Calculated properties

Co3 Pd1 Si4 (R3), +2% biaxial strain in the (10-10) plane / PBEsol / volume 11.6 Å³/atom
InScNAs (P3m1), on the lattice of InGaNAs / PBE / calculated band gap 0.00 eV
Ga3AlN4 (Amm2) / LDA / calculated smallest direct gap 2.393 eV [lab value: Ga3AlN4 (alloy, P63mc): band gap = 3.95 eV (film, 106 nm, 300 K, spectroscopic ellipsometry)]
rhombohedral BaTiO3 (R3m), -1.5% uniaxial strain along [0001], other dimensions held / GW (G0W0 from PBE) / calculated band gap 4.12 eV [lab value: unstrained BaTiO3 (P4mm): band gap = 3.2 eV]
Mn3 N1 Pt1 (P-4m2) / PBEsol / volume 11.3 Å³/atom [lab value: Mn3 N1 Pt1 (Pm-3m): volume = 12.53 Å³/atom (diffraction)]
ordered Zr0.5Ti0.5N (P4/mmm), +0.5% biaxial strain in the (110) plane / PBE / volume 11.1 Å³/atom
Al4 Co1 Ni1 Pt2 (Pm) / revPBE / density of states within about 0.2 eV of the Fermi level 0.424 states/eV per atom
LiBeAs (P4/nmm), +2.25% biaxial strain in the (110) plane / PBEsol+D3(BJ) / energy relative to the unstrained cell 3.797 meV/atom / mean in-plane stress, positive in tension 1.924 GPa
La1 Sc1 (P4/mmm), +2% biaxial strain in the (001) plane / optB88-vdW / density of states within about 0.2 eV of the Fermi level 1.217 states/eV per atom / mean Fermi velocity 3.813 10⁵ m/s / energy relative to the unstrained cell 1.948 meV/atom / mean in-plane stress, positive in tension 0.473 GPa
Ni2 Pd1 (P-6m2) / PBEsol / formation energy 0.11 eV/atom
LaB3O6 (C2/c), -1.2% biaxial strain in the (001) plane / PET-OMAD-S (machine-learned potential) / energy relative to the unstrained cell 1.257 meV/atom / mean in-plane stress, positive in tension -1.658 GPa
Mo3 Sn1 Te8, 2D sheet / PBE+D3(BJ) / formation energy -0.06 eV/atom
Cd2 Mg1 S4 Zn1 (P3m1) / MACE-MPA-0+D3(BJ) (machine-learned potential) / shear modulus (Hill average) 16.09 GPa / Young's modulus (Hill average) 44.35 GPa / elastic constant C11 82.83 GPa / elastic constant C12 52.04 GPa / elastic constant C13 42.93 GPa / elastic constant C33 103.7 GPa
LaYAl2O6 (I-42m) / PBE (remark: doubtful: it includes the strain energy of another functional's geometry) / formation energy -3.23 eV/atom
Li2NbBiO6 (R-3), +0.75% biaxial strain in the (0001) plane / PBEsol / electron effective mass 0.73 m_e
InTe, sheet, -1% biaxial strain in its plane / HSE03 / ionization potential 5.77 eV
MoCrTe6 (Fm-3m) / PET-OMat-S (machine-learned potential) (remark: without LO-TO splitting) / highest zone-center phonon 165 cm-1
CoF2, sheet / LDA / magnetic moment 1.00 μB/atom
B2 potassium bromide / r2SCAN+D4 / energy relative to the rocksalt structure 46.48 meV/atom
1T-hafnium diselenide (P-3m1) / PET-OMat-S+D3(BJ) (machine-learned potential) (remark: without LO-TO splitting) / highest zone-center phonon 221 cm-1
Cl1 Sb1 Sn2 (P-6m2) / PET-OMAD-S (machine-learned potential) / elastic constant C44 16.53 GPa / Poisson's ratio (Hill average) 0.380 / longitudinal speed of sound in a polycrystal 3.089 km/s / transverse speed of sound in a polycrystal 1.357 km/s / elastic Debye temperature 147.7 K
LaAlGe (I41md) / PET-OMat-S (machine-learned potential) / volume 23.7 Å³/atom [lab value: volume = 23.23 Å³/atom (diffraction)]
Cu3 Se1 Ta1 Te3 (R3m), -2.4% biaxial strain in the (10-10) plane / PET-OMat-S+D3(BJ) (machine-learned potential) / energy relative to the unstrained cell 6.613 meV/atom / mean in-plane stress, positive in tension -1.997 GPa
GaAl5N6 (Amm2) / r2SCAN / volume 9.9 Å³/atom
ordered Mg0.25Zn0.75O (P3m1) / rigid-ion Morse (force field) / lowest optical phonon at the zone centre (negative if imaginary) 78.29 cm⁻¹
As3 Cs1 Sn4 (P4/mmm) / PBE (remark: without LO-TO splitting) / highest zone-center phonon 146 cm-1
ordered Sn0.5Ge0.5S (Cc) / vdW-DF-C09 / volume 22.2 Å³/atom
ordered Ge0.3Si0.7 (R3m), at 6 GPa / GFN1-xTB (tight binding) / volume 21.2 Å³/atom
In2 Ni3 Sb2 (C2/m) / WC / density of states within about 0.2 eV of the Fermi level 0.414 states/eV per atom
Mn2 Sb2 Te5 (P-3m1), +4.5% shear strain between [1-100] and [0001] / rev-vdW-DF2 / density of states within about 0.2 eV of the Fermi level 0.288 states/eV per atom / spin polarisation near the Fermi level 12.81 % / largest spin moment on one atom 4.121 μB / energy relative to the unstrained cell 4.872 meV/atom / shear stress 1.228 GPa
Ge1 N8 Si4 Zr1 (I-4), -1.6% biaxial strain in the (001) plane / PBE / volume 10.9 Å³/atom
wurtzite CdSe (P63mc), +2% uniaxial strain along [0001] / PBEsol / volume 28.2 Å³/atom [lab value: unstrained CdSe (P63mc): volume = 28.05 Å³/atom (diffraction)]